DFT results

* wurtzite InAs in P63mc: r2SCAN+D3(BJ) calculated smallest direct gap 0.189 eV; vs observed: InAs (wurtzite, P63mc): band gap = 0.48 eV (nanostructure, 10 K, polarized photocurrent spectroscopy)